DFT results

crystal; symmetry; method; average volume per atom [Å3/atom]; experiment
NdTiTaO6; #33; r2SCANh; 12; -
SrPd3O6; #65; r2SCAN+rVV10; 12; -
Ta2As4O11; P-1; r2SCAN; 15; -
Fe2SnS4; #62; r2SCAN; 20; -
Cu3PSe4 (copper selenophosphate); #121; r2SCAN; 20; Cu3PSe4 (Pmn21): volume = 20.39 Å³/atom (diffraction)
Ba3Sc2O6; I4/mmm; r2SCAN; 17; -
KBrO4 (potassium perbromate); #62; HSE06; 17; volume = 16.50 Å³/atom (diffraction)
Ac3InS6; Cmc21; r2SCAN+rVV10; 29; -
Sr2GaIrO6; #12; r2SCAN; 12; -
Hf3FeCo8; #160; r2SCAN; 13; -
Cd4ZnSe5; R3m; r2SCAN+rVV10; 27; -
K2SbAs; #14; r2SCAN+rVV10; 34; -
Zn2VN3; #36; r2SCAN; 11; -
Sr4TeSe3; R3m; r2SCAN+rVV10; 43; -
Ag2CuSbSe4; #82; r2SCAN+rVV10; 25; -
Cd3InAlO6; #160; r2SCAN; 14; -